Calculated properties

CAM-B3LYP gives Hf2Ni2GaBi (P-4m2) (lattice fixed to that of Hf2Pt2GaBi) a calculated bandgap energy of 2.19 eV. HSE06 predicts that CaSnS2 (P4/nmm) (input structure in space group P21/m) has a calculated bandgap energy of 0.86 eV. M05 predicts that Ge3Cl8 (F-43c) (at 6 GPa) has a calculated bandgap energy of 5.80 eV. Experimentally, unstrained CuAl0.5Ga0.5O2 (alloy, R-3m) has a band gap of 2.84 eV (optical absorption). PBE0 predicts that Cu2GaAlO4 (P-3m1) (+0.8% biaxial strain in the (0001) plane) has a calculated bandgap energy of 3.18 eV. When AlN (F-43m) is measured, the band gap is 5.34 eV (zinc blende, indirect). HSE06 gives zinc-blende aluminum nitride a calculated bandgap energy of 4.58 eV. HSE06 gives LaSnO (P4/nmm) a calculated bandgap energy of 0.00 eV. HSE06 gives TiNb15 (Pm-3m) (biaxial ε∥ = +1.6%, (110) plane) a calculated bandgap energy of 0.00 eV. HSE06 gives ScAgZn2 (Fm-3m) a calculated bandgap energy of 0.00 eV. PBEsol gives Ru5CoNi2 (I4/mmm) (at 16 GPa) a calculated bandgap energy of 0.00 eV. HSE06 predicts that TiAu4 (I4/m) (+1.5% uniaxial strain along [100], other dimensions held) has a calculated bandgap energy of 0.00 eV. GW (G0W0 from r²SCAN) gives TiSn4S8Se2 (C2/m) a calculated bandgap energy of 1.10 eV. PBEsol gives BeCu2SiS4 (Ama2) a calculated bandgap energy of 1.14 eV. HSE06 gives Al2Co5Ni (I4/mmm) (lattice fixed to that of Fe2Co5Ni) a calculated bandgap energy of 0.00 eV. HSE06 predicts that Fe2TeSeS2 (Pm) (biaxial ε∥ = +3%, (100) plane) has a calculated bandgap energy of 0.57 eV. HSEsol gives In2CuMnS4 (Amm2) a calculated bandgap energy of 0.00 eV. WC gives Cu2Ge (P-62m) a calculated bandgap energy of 0.00 eV. HSE06 predicts that PoSe2 (R-3m) has a calculated bandgap energy of 0.65 eV. r²SCAN+rVV10 predicts that Co3PtGe4 (C2/m) has a calculated bandgap energy of 0.00 eV. B1WC predicts that BaSrGeS4 (P21/m) has a calculated bandgap energy of 3.58 eV. HSE06 predicts that Hf4FeZn3 (P4/mmm) (spin-polarized, FM) has a calculated bandgap energy of 0.00 eV. HSEsol gives Pb3SnS2Se2 (Pmm2) ([100] axis strained by +1.5%, remaining dimensions unchanged) a calculated bandgap energy of 0.35 eV. HSE06+D3 predicts that InGaAlTe3 (Cm) (+2.4% biaxial strain in the (001) plane, other dimensions held) has a calculated bandgap energy of 1.74 eV. As measured, SrCuO2 (phase not stated) at ambient pressure has an optical gap of 1.8 eV (charge-transfer gap). LDA predicts that infinite-layer SrCuO2 (at 4 GPa) has a calculated bandgap energy of 0.00 eV. mTASK gives Na2AlF5 (Immm) (lattice fixed to that of Ag2AlF5) a calculated bandgap energy of 11.50 eV.